{"compound": "Ba1 Ge1 Si1", "space_group": "R3m, No. 160", "method": "PBE+D3", "cell volume per atom [Å³/atom]": 28.2}
{"compound": "Cs3Sb2I9", "space_group": "P-3m1", "system": "+1.6% biaxial strain in the (0001) plane", "method": "SevenNet-l3i5 (machine-learned potential)", "cell volume per atom [Å³/atom]": 51.6, "experimental value": "unstrained Cs3Sb2I9 (P-3m1): volume = 45.73 Å³/atom (diffraction)"}
{"compound": "Co7 Mn1", "space_group": "P4/mmm, No. 123", "system": "uniaxially strained by +4.5% along [100]", "method": "PBEsol", "cell volume per atom [Å³/atom]": 10.5}
{"compound": "wurtzite GaP", "system": "uniaxially strained by +0.5% along [11-20]", "method": "PBE", "cell volume per atom [Å³/atom]": 21.1, "experimental value": "unstrained GaP (F-43m): volume = 20.24 Å³/atom (diffraction)"}
{"compound": "Ge1 Si9 W5", "space_group": "Fmm2, No. 42", "method": "PBE", "cell volume per atom [Å³/atom]": 13.9}
{"compound": "O2 Sn1 Zn1", "space_group": "Pm, No. 6", "system": "at a pressure of 2 GPa", "method": "PBE+D3(BJ)", "cell volume per atom [Å³/atom]": 14.3}
{"compound": "Hg2 S1 Te1", "space_group": "P4/mmm, No. 123", "method": "PBE", "cell volume per atom [Å³/atom]": 25.6}
{"compound": "cubic CaZrO3", "method": "PBE", "cell volume per atom [Å³/atom]": 14.2, "experimental value": "volume = 12.99 Å³/atom (diffraction)"}
{"compound": "cubic ZnS", "system": "ε_biax = -1.2% in the (001) plane", "method": "PBEsol", "cell volume per atom [Å³/atom]": 19.0, "experimental value": "unstrained ZnS (F-43m): volume = 19.84 Å³/atom (diffraction)"}
{"compound": "gamma-Fe", "method": "PBE", "remark": "not the ground state", "cell volume per atom [Å³/atom]": 10.5, "experimental value": "volume = 11.58 Å³/atom (diffraction)"}
{"compound": "Al1 In2 N4 Sc1", "space_group": "C2/m, No. 12", "method": "r2SCAN", "cell volume per atom [Å³/atom]": 11.3}
{"compound": "Ca1 O3 Zn2", "space_group": "R3, No. 146", "system": "at a pressure of 5 GPa", "method": "PBEsol", "cell volume per atom [Å³/atom]": 12.8}
{"compound": "NaH2N", "space_group": "I-4", "system": "at 2 GPa", "method": "r2SCAN", "cell volume per atom [Å³/atom]": 10.9, "experimental value": "NaH2N (Fddd) at ambient pressure: volume = 11.79 Å³/atom (diffraction)"}
{"compound": "Ag7MnAs4", "space_group": "P-42m", "method": "PBE", "cell volume per atom [Å³/atom]": 21.0}
{"compound": "Hf1 O4 Zr1", "space_group": "I-4m2, No. 119", "method": "PBEsol", "cell volume per atom [Å³/atom]": 14.0}
{"compound": "B7 In1 N8", "space_group": "Cmm2, No. 35", "method": "PET-OMat-S+D3(BJ) (machine-learned potential)", "cell volume per atom [Å³/atom]": 9.6}